vdW-DF3-opt2 run on CaPtGeSi2 (I4mm), Pb substituting for Ge, 1 in 9 (remark: doubtful: it includes the strain energy of another functional's geometry) finished: energy of substitution = 1.24 eV
r2SCAN+D4 run on GaAl2N3 (P4/nmm) finished: calculated max. energy gap near EF = 3.030 eV, calculated energy separation between the highest filled and lowest empty states = 3.030 eV [measured: GaAl2N3 (alloy, P63mc): band gap 4.87 eV (film, optical transmittance and reflectance)]
DFT-LDA run on ScCuSe2, (110) surface slab, around 11 Å in thickness, indices relative to the ordered structure's axes, outermost Se exchanged for Te finished: ionization potential (IP) = 5.28 eV
r2SCAN+SOC run on Ag2H2F5 (Immm), (010) slab, d_slab = 9.6 Å finished: density of states within about 0.2 eV of the Fermi energy = 0.565 states/eV per atom
r2SCAN meta-GGA run on AuIn8Bi2, (100) surface slab, around 8 Å in thickness, indices relative to the ordered structure's axes, outermost In exchanged for Sn (remark: doubtful) finished: density of states within about 0.2 eV of the Fermi energy = 0.608 states/eV per atom
MACE-MPA-0 (machine-learned potential) run on MgCdZn6Se8 (P-4m2), neutral vacant zinc site (site 1 of 2), 32-atom supercell, elemental reference states finished: formation energy = 2.27 eV
PBEsol+DMFT run on Rb2CrCl4 (I4/mmm) finished: max. long-lived d moment (PM state) = 3.924 μ_B, largest unscreened (instantaneous) d-shell local moment = 3.977 μ_B
DFT (PBEsol) run on Mn4PSb2As (Pm) finished: mean nearest-neighbour (NN) distance of antimony for a coordination number of 6 = 2.568 angstrom
GW (G₀W₀@r2SCAN) run on Sc2Zn2O5 (R3m) finished: calculated max. energy gap near EF = 4.241 eV, calculated energy separation between the highest filled and lowest empty states = 4.241 eV
r2SCAN meta-GGA run on AlSb (P42/mnm) finished: calculated band gap = 1.08 eV [measured: AlSb (phase not stated): band gap 1.6 eV (indirect, conduction minimum near X)]
r2SCAN meta-GGA run on TiNiCo6 (Fm-3m) (remark: doubtful) finished: volume per atom = 11.2 Å3/atom
DFT-LDA run on Ca3Pd2As4 (C2/m), neutral calcium antisite on the palladium site, 36-atom supercell, elemental reference states (remark: doubtful: it includes the strain energy of another functional's geometry) finished: formation energy = 0.22 eV
DFT (PBEsol) run on HfTaCN (R-3m), (11-20) slab, d_slab = 6.3 Å finished: density of states within about 0.2 eV of the Fermi energy = 0.467 states/eV per atom
HSE06 hybrid DFT run on ZrNbW2N4 (P-6m2), (11-20) slab, d_slab = 5.9 Å (remark: doubtful: it includes the strain energy of another functional's geometry) finished: surface energy σ = 2.18 J/m^2
r2SCAN meta-GGA run on Fe2Co2Ni3Au5 (Cm) finished: magnetization M = 1.06 μ_B/atom
MS1 run on Ti6MoCo5 (C2/m), iridium dopant on a cobalt site (site 2 of 3), 1/15 substitution (remark: doubtful: the cells may be in different spin or electronic states, so their differences needn't come from the stated change) finished: density of states within about 0.4 eV of the Fermi energy = 0.552 states/eV per atom, net spin magnetization integrated over the cell = 9.476 μ_B
MS-B86bl run on AgCu4Sn (F-43m), lead dopant on a tin site, 1/4 substitution finished: density of states within about 0.4 eV of the Fermi energy = 0.367 states/eV per atom
r2SCAN+rVV10 run on Cr3TeSe8 (P-3m1) finished: magnetization M = 0.61 μ_B/atom
DFT-LDA run on ZrTiAs2 (P63mc) finished: density of states within about 0.2 eV of the Fermi energy = 0.409 states/eV per atom
AM05 run on FeCo2PtNi4 (Pmmm), zinc dopant on an iron site, 1/4 substitution finished: density of states within about 0.4 eV of the Fermi energy = 1.165 states/eV per atom, DOS spin polarization near EF = -56.95 %, net spin magnetization integrated over the cell = 32.9 μ_B, maximum atom-resolved spin moment = 2.661 μ_B
DFT (PBEsol) run on Fe5Si (P-3m1), (10-10) surface, 10.2 Å film finished: magnetization M = 1.73 μ_B/atom
HSE06 hybrid DFT run on Ta4Nb5 (P-3m1) finished: density of states within about 0.2 eV of the Fermi energy = 1.125 states/eV per atom
OFR2 run on Ba5Ag (P4/mmm) (remark: doubtful: it includes the strain energy of another functional's geometry) finished: heat of formation = -0.04 eV/atom
r2SCAN meta-GGA run on ZrPd14In (P4/mmm) finished: a-axis lattice constant = 5.610 angstrom, c-axis lattice parameter = 7.868 angstrom